crystal; space group; system; measured; method; remark; result
hafnium oxide (Hf₂O); P3̄m1; -; -; SevenNet-0 (machine-learned potential); -; enthalpy of formation -1.88 eV per atom
copper chromium telluride (CuCrTe₂); R3̄m; -; -; DFT (r2SCAN); -; "lattice parameter along the a axis 4.049 Å; c lattice constant 23.25 Å; mass density 5.594 g/cm3; average nearest-neighbour interatomic distance 2.509 Å; mean nearest-neighbour (NN) distance of chromium for a coordination number of 6 2.749 Å"
iron silicide (Fe₃Si); Pm3̄n; -; Fe3Si (Fm-3m): formation enthalpy -93.8 kJ/mol (298 K); hybrid DFT (HSE06); doubtful; enthalpy of formation -0.21 eV per atom
beta-MoGe₂; I4/mmm; -; a = 3.313, c = 8.195 Å (β, X-ray diffraction), density 8.91 g/cm³ (β, MoSi2 type, calculated from X-ray cell); DFT (r2SCAN); -; "lattice parameter along the a axis 3.319 Å; c lattice constant 8.190 Å; mass density 8.877 g/cm3; average nearest-neighbour interatomic distance 2.663 Å; mean nearest-neighbour (NN) distance of molybdenum for a coordination number of 10 2.710 Å"
Ti-Nb compound Ti₃Nb; Pmmn; -; -; PET-OMAD-S (machine-learned potential); -; enthalpy of formation 0.06 eV per atom
TaNbCo3Ru; P2/c; 2 + 2 superlattice; -; DFT (PBEsol); doubtful; net magnetization 0.06 μB per atom
Mg2SnGeO6; C2/m; 1 + 1 superlattice; -; GW (G0W0 from r²SCAN); -; theoretical band-gap energy 4.63 eV
Cd2TeSSe4; C2/m; 1 + 1 superlattice; -; DFT (r2SCAN); -; enthalpy of formation -0.17 eV per atom
AsTeS2; P1; -; -; DFT (PBEsol); doubtful; harmonic mean of the directional hole effective masses 0.515 m_e
lithium gold phosphide (LiAuP₂); Cc; -; -; DFT (PBEsol); -; mean atomic volume 17.1 Å³ per atom
V4InGaC2; P-3m1; 2 + 2 superlattice; -; MACE-MPA-0 (machine-learned potential); -; enthalpy of formation -0.46 eV per atom
tantalum sulfide (TaS₂); -; two-dimensional (2D) nanosheet, 180°-twisted bilayer, S-on-Ta stacking; -; r²SCAN+D3(BJ); -; "near-Fermi-level density of states (DOS, window half-width ≈ 0.2 eV) 0.758 states/eV per atom; bilayer E_bind per unit area 0.410 J/m²"
molybdenum sulfide (MoS₂); R3̄m; -; -; r²SCAN+D3(BJ); -; near-Fermi-level density of states (DOS, window half-width ≈ 0.4 eV) 0.437 states/eV per atom
Sr2AlInSn3; C2/m; 2 + 2 superlattice; -; DFT (r2SCAN); -; enthalpy of formation -0.42 eV per atom
B19 TiAu; -; -; -; DFT (PBEsol); -; net magnetization 0.24 μB per atom
calcium iridium platinum germanide (CaIrPtGe₂); P4/nmm; -; -; DFT (PBEsol); -; "near-Fermi-level density of states (DOS, window half-width ≈ 0.4 eV) 0.377 states/eV per atom; highest Γ-point phonon frequency of the simulation cell 269.3 cm^-1"
AgCuAuI₂Br₂; P4̄; periodic 2/2 multilayer; -; DFT (r2SCAN); -; theoretical band-gap energy 0.00 eV
rock-salt MgSe; -; -; formation enthalpy -272.3 kJ/mol (rocksalt, 298 K); DFT (r2SCAN); -; enthalpy of formation -1.46 eV per atom
VWO4; P21/m; 4 + 4 superlattice; -; DFT (r2SCAN); -; "spin polarization P close to the Fermi level 66.45 %; largest single-site spin moment (m_max) 1.205 μB"
Ti-Cu-Al compound Ti₂CuAl₂; I4mm; -; -; EAM (force field); doubtful: it relaxed to a cell whose proportions differ from the given one's by over 8%; compression modulus 75 GPa
Ir-Al compound IrAl₂; Fm3̄m; -; -; BEEF-vdW; -; mean atomic volume 17.1 Å³ per atom
LaCdSi; I41md; -; -; PET-MAD-S 1.6 (machine-learned potential); -; mean atomic volume 25.2 Å³ per atom
W-Fe-Pt compound WFePt₂; P4/mmm; -; -; DFT (PBEsol); -; "polycrystalline longitudinal elastic wave velocity v_l 4.985 km s⁻¹; transverse sound velocity v_t of the polycrystalline aggregate 2.776 km s⁻¹; Θ_D (elastic) 379.4 K"
MgZnPd6Cu4; P-3m1; 2 + 2 superlattice; -; SevenNet-l3i5 (machine-learned potential); -; mean atomic volume 14.2 Å³ per atom
V-Fe-Pt compound VFePt₂; P4/mmm; -; -; rMS-RPBEl; doubtful: it includes the strain energy of another functional's geometry; enthalpy of formation -0.56 eV per atom
Ti₂SeS; P6̄m2; periodic 1/1 multilayer; -; WC; -; near-Fermi-level density of states (DOS, window half-width ≈ 0.4 eV) 0.388 states/eV per atom
VWBC; Pmn21; 1 + 1 superlattice; -; DFT (r2SCAN); -; mean atomic volume 10.4 Å³ per atom
Mn-Co-Al compound Mn₂CoAl; F4̄3m; -; -; DFT (PBEsol); doubtful; largest single-site spin moment (m_max) 2.420 μB
hafnium vanadium nickel germanide (HfVNi₂Ge₂); Pmm2; periodic 2/2 multilayer; -; DFT (r2SCAN); -; enthalpy of formation -0.44 eV per atom
MnP-type NiGe; -; -; volume 13.40 Å³/atom (diffraction); MACE-MPA-0 (machine-learned potential); -; mean atomic volume 13.7 Å³ per atom
Pt-Ni compound Pt₂Ni; I4/mmm; -; -; SevenNet-l3i5 (machine-learned potential); -; mean atomic volume 13.7 Å³ per atom
La2FeRuAl6; P4/mmm; 1 + 1 superlattice; -; DFT (PBEsol); -; "near-Fermi-level density of states (DOS, window half-width ≈ 0.4 eV) 0.354 states/eV per atom; arithmetic mean of the Voigt and Reuss shear moduli 62.41 GPa; Young's modulus (Voigt–Reuss–Hill average) 153.6 GPa; isotropic Poisson ratio (VRH) 0.231; polycrystalline longitudinal elastic wave velocity v_l 5.947 km s⁻¹; transverse sound velocity v_t of the polycrystalline aggregate 3.518 km s⁻¹"